Simulation summary

Formula & Symmetry & Case & Method & Remark & Result & expt. \\
\hline
Cd$_{4}$S$_{3}$Se & P$\bar{4}$3m, cubic & neutral S antisite on the Se site, 32-atom cell & HSE06@PBE & - & calculated widest gap near the Fermi level 1.735 eV; calculated gap between filled and empty levels 1.735 eV & - \\
NiPd3Ge2Si2 & Pm & - & RPBE & - & volume 15.6 Å³/atom & - \\
Al5PAs4 & I-4m2 & (100) surface, 4.0 Å film & DFT (PBEsol) & - & ionization potential 5.65 eV & - \\
Mg$_{3}$P$_{2}$ & Pn$\bar{3}$m, cubic & (111) surface, 13.8 Å film & revPBE+D3 & doubtful: it includes the strain energy of another functional's geometry & surface energy 0.63 J/m2 & - \\
CoNiB2 & Pmn21 & (100) surface, 4.5 Å film & DFT-LDA & doubtful: it includes the strain energy of another functional's geometry & surface energy 3.41 J/m2 & - \\
Nb$_{2}$Y$_{3}$La$_{3}$O$_{14}$ & C2, monoclinic & - & DFT-LDA & - & formation energy -3.69 eV/atom & - \\
Al$_{3}$Pt$_{2}$ & P$\bar{3}$m1, trigonal & - & vdW-DF-cx & doubtful: it includes the strain energy of another functional's geometry & formation energy -0.98 eV/atom & formation enthalpy = -475 kJ/mol, or -0.9846 eV/atom (quoted from the de Boer and Pretorius compilations) \\
rock-salt AgCl & Fm$\bar{3}$m, cubic & (001) surface, 8.4 Å film & DFT (PBE) & - & ionization potential 5.58 eV & AgCl (Fm-3m): ionisation energy = 6 eV (photoemission threshold) \\
CuPt-ordered Ga$_{2}$AsSb & - & (11$\bar{2}$0) surface, 8.3 Å film & DFT (PBE) & doubtful: it includes the strain energy of another functional's geometry & surface energy 0.45 J/m2 & - \\
ferroelectric LiTaO3 & R3c & (11-20) surface, 7.7 Å film & SevenNet-0+D3(BJ) (machine-learned potential) & - & surface energy 1.56 J/m2 & - \\
MoSiO$_{4}$ & Cmmm, orthorhombic & (100) surface, 6.3 Å film & DFT (PBE) & doubtful & density of states within about 0.2 eV of the Fermi level 0.164 states/eV per atom & - \\
Cu2Mn2AsSb & P4mm & - & DFT (PBEsol) & - & lattice constant a 3.717 Å; lattice constant c 6.490 Å & - \\
TaNb4N5 & Amm2 & - & PET-OMat-S (machine-learned potential) & - & formation energy -1.16 eV/atom & - \\
GeSi$_{2}$ & P3m1, trigonal & (11$\bar{2}$0) surface, 7.8 Å film, hydrogen-capped & HSE06@PBE & - & calculated smallest direct gap 1.852 eV & - \\
Ga$_{4}$Te$_{2}$SeS & Cm, monoclinic & - & r2SCAN+D3(BJ) & - & hole mass (harmonic mean over directions) 0.353 m_e & - \\
CoNiCu & I4mm & (110) surface, 8.8 Å film & DFT (r2SCAN) & - & work function 4.59 eV & - \\
rock-salt TaC & Fm$\bar{3}$m, cubic & N replacing C, 1 in 16 & DFT (PBEsol) & - & substitution energy -1.13 eV & - \\
YTiGe & P4/nmm & (100) surface, 8.0 Å film & revPBE & - & density of states within about 0.2 eV of the Fermi level 1.288 states/eV per atom & - \\
Ga$_{5}$P$_{3}$As$_{2}$ & R3m, rhombohedral & - & DFT (PBEsol) & - & bulk modulus 79 GPa & - \\
Mo$_{2}$Nb & Fmmm, orthorhombic & (100) surface, 4.8 Å film & DFT (PBE) & - & surface energy 3.05 J/m2 & - \\
Hf$_{2}$SSe$_{2}$Te & Pm, monoclinic & ultrathin sheet, 1 layer & r2SCAN+D3(BJ) & - & mean distance to the nearest neighbour 2.633 Å; height between the outermost atoms 3.368 Å; lattice constant a 3.780 Å; lattice constant b 6.529 Å & - \\
CuAu-ordered GaInSb$_{2}$ & - & - & rev-vdW-DF2 & - & volume 33.4 Å³/atom & - \\
Zr3N4 & I41/amd & neutral Zr vacancy (6-fold site), 28-atom cell, N-rich & DFT (PBE) & - & formation energy 7.28 eV & - \\
GaInO$_{3}$ & R$\bar{3}$, rhombohedral & (0001) surface, 4.7 Å film & DFT (PBE) & doubtful: it includes the strain energy of another functional's geometry & surface energy 1.19 J/m2 & - \\